Simulation summary

We ran DFT-r2SCAN on Ni2CoSe (P4/nmm) and found that its modulus of rigidity is 31 GPa and its Young's modulus (Y) is 78 GPa. We ran DFT-HSE06 on ZrSr3F10 (Cmcm) and found that its calculated electronic band gap is 8.22 eV. When Bi4Hg4Pt5 (R-3m) is calculated with DFT-r2SCAN, the cell volume per atom is 23.3 A^3/atom. We ran DFT-HSE06 on AlYBa2O5 (P21/m) and found that its calculated electronic band gap is 5.09 eV. We ran r²SCAN+rVV10 on Cd8Hg22AgGdS32 (P-42m) (remark: the magnetic order is undecided) and found that its maximum on-site magnetic moment is 6.97 Bohr magnetons, its J_s is 0.05 T and its lowest energy among non-FM spin configurations, referenced to FM is 0.0 meV per magnetic atom. When B2AsP (Pmc21) is calculated with r²SCAN+rVV10, the cell volume per atom is 12.6 A^3/atom. When FeW17Si36 (P4/mmm) is calculated with DFT-r2SCAN, the modulus of rigidity is 198 GPa and the Young's modulus (Y) is 462 GPa. We ran DFT-r2SCAN on Zr6CuSi8S4 (Cmcm) and found that its modulus of rigidity is 95 GPa and its Young's modulus (Y) is 232 GPa. When Ta3Co2Sb2 (I4/mmm) is calculated with DFT-r2SCAN, the net spin moment is 0.00 μB/atom. When SnMg2O4 (R3m) (spin-paired calculation) is calculated with DFT-r2SCAN, the heat of formation is -2.45 eV atom⁻¹. When ScTlTeO6 (P321) is calculated with DFT-HSE06, the calculated electronic band gap is 2.98 eV. We ran r²SCAN+U on NiBF5 (P4/n) and found that its B_0 is 49 GPa. When AlLuLa2Si2O10 (P-1) is calculated with a calculation of Ce³⁺'s light (r²SCAN+U ΔSCF and a learned potential's force constants) (remark: in a strongly distorted host), the linewidth of each of the two Ce(III) emission sub-bands at 300 K is 203 meV. When GaRbSe3 (P21/c) is calculated with DFT-HSE06, the calculated smallest direct band-gap energy E_g,dir is 2.63 eV. When ZrHf2ThN4 (R-3m) is calculated with DFT-r2SCAN, the cell volume per atom is 12.9 A^3/atom. We ran r²SCAN+rVV10 on Ag2K13P5 (P63/mmc) and found that its net spin moment is 0.00 μB/atom. We ran DFT-r2SCAN on the (0001) surface of RbZr2Ir3Pd2Al2As2 (P-3m1) and found that its specific surface energy is 0.44 J m-2. We ran r²SCAN+rVV10 on perovskite CaCsH3 and found that its density ρ is 3.06 g/cm³, its signed distance to the hull of all other phases (positive above) is 5 meV per atom and its cohesive energy per atom is 2.54 eV atom⁻¹. When the (11-1) alpha-V2Zn2O7 surface is calculated with HSE06, as a correction to r²SCAN+rVV10 (remark: about 0.5 eV more on a face of like energy), the HSE06-calculated ionization energy (IE) is 8.17 eV and the EA (HSE06, most stable surface) is 4.22 eV. We ran DFT-r2SCAN on a neutral Co vacancy defect in AlCo2Ge (Fm-3m) (μ_Co at the Co-rich limit) and found that its E_f is 0.56 eV. We ran DFT-r2SCAN on Zr16PbC8BiTe6 (Amm2) and found that its modulus of rigidity is 88 GPa and its Young's modulus (Y) is 218 GPa. We ran r²SCANh on ZrCu12Sr5Si6Se24 (C2) and found that its heat of formation is -0.82 eV atom⁻¹. When Al3CaRbSi5O16 (P3) is calculated with r²SCAN+rVV10, the B_0 is 60 GPa. We ran DFT-r2SCAN on IrAl2O6 (P42/mnm) and found that its net spin moment is 0.00 μB/atom.